Calculated properties

AgCd2GaTe4 (space group I-42m, tetragonal) / G0W0 with spin-orbit coupling / theoretical band-gap energy 1.4 eV
Ba2BiNbO6 (space group R-3, rhombohedral) / r2SCAN meta-GGA / theoretical band-gap energy 2.4 eV [measured: Ba2BiNbO6 (double perovskite, R-3): band gap = 2.8 eV (film, 300 K, UV-vis-NIR absorption)]
Au2AlBS4 (space group I-4, tetragonal) / r2SCAN+rVV10 / theoretical band-gap energy 1.4 eV
MnIn2F6 (space group P-1, triclinic) / HSE06+D3 / theoretical band-gap energy 3.6 eV